Simulation summary

We ran DFT (r2SCAN) on CsNaHI (space group P4mm) and found that its volume is 37.2 A^3/atom.
We ran rVV10 on S4Se2V3 (space group #164) and found that its volume is 18.8 A^3/atom.
As measured, Br3Li6N (Fm-3m) at ambient pressure has a volume of 17.59 Å³/atom (diffraction). When Br3Li6N (space group #225) (pressurized to 8 GPa) is calculated with DFT-PBE, the volume is 14.9 A^3/atom.
When BiNiPd2 (space group #51) is calculated with DFT-PBE, the volume is 16.7 A^3/atom.
When AlAs4Ga3 (space group #156) is calculated with RPBE, the volume is 25.0 A^3/atom.
We ran rSCAN on GeS2Sn (space group #123) and found that its volume is 22.1 A^3/atom.
When PdPtSbSn (space group #156) is calculated with DFT-PBE, the volume is 21.4 A^3/atom.
When ZrGe3O8 (space group Cmmm) is calculated with SevenNet-0 (machine-learned potential), the volume is 10.7 A^3/atom.
We ran DFT-PBEsol on Al2N5Sc2Y (space group #166) and found that its volume is 10.6 A^3/atom.
We ran DFT-PBE on F2KNa (space group #166) and found that its volume is 16.2 A^3/atom.
When PdPt (space group #164) is calculated with PET-OMat-S (machine-learned potential), the volume is 15.5 A^3/atom.
When chalcopyrite copper gallium telluride is calculated with DFT-PBEsol, the volume is 26.8 A^3/atom.
When Nb2PdS6 (space group #12) is calculated with rev-vdW-DF2, the volume is 19.1 A^3/atom.
As measured, InSb (F-43m) has a volume of 34.12 Å³/atom (diffraction). When indium antimonide (space group #205) is calculated with DFT-PBEsol, the volume is 31.2 A^3/atom.
Measurements on ScSe (Fm-3m) find a volume of 20.09 Å³/atom (diffraction). When scandium monoselenide (space group #164) is calculated with DFT (LDA), the volume is 21.1 A^3/atom.
When CaO2TeTi (space group #123) is calculated with DFT-PBE, the volume is 18.3 A^3/atom.